DFT results

vanadium tetrafluoride (P21/c, monoclinic) was studied in r2SCAN+U+rVV10, where its formation energy per atom equals -2.98 eV per atom. As measured, VF4 (P21/c) has a formation enthalpy of -1412 kJ/mol (298 K, tabulated standard value).
Within HSE06, ilmenite magnesium metastannate (spin-restricted) is found to have a theoretical electronic band gap of 4.59 eV. Measurements on MgSnO3 (phase not stated) find an optical gap of 3.38 eV (film, direct allowed, spray-deposited from 1:1 Mg:Sn solution, annealed at 500 C, Tauc plot).